Simulation summary

| formula | space group | system | method | unit-cell parameter a [Å] | lattice parameter c [Å] | ρ [g cm⁻³] | average nearest-neighbor distance [Å] | shortest As–X distance (X in the first shell) [Å] | experimental value |
|---|---|---|---|---|---|---|---|---|---|
| arsenous iodide | R-3, #148 | at a pressure of 1 GPa | r2SCAN+D3(BJ) | 7.032 | 19.78 | 5.359 | 2.759 | 2.759 | AsI3 (R-3) at ambient pressure: a = 7.209, c = 21.436 Å (diffraction); AsI3 (hexagonal, R-3) at ambient pressure: density 4.73 g/cm³ (298 K) |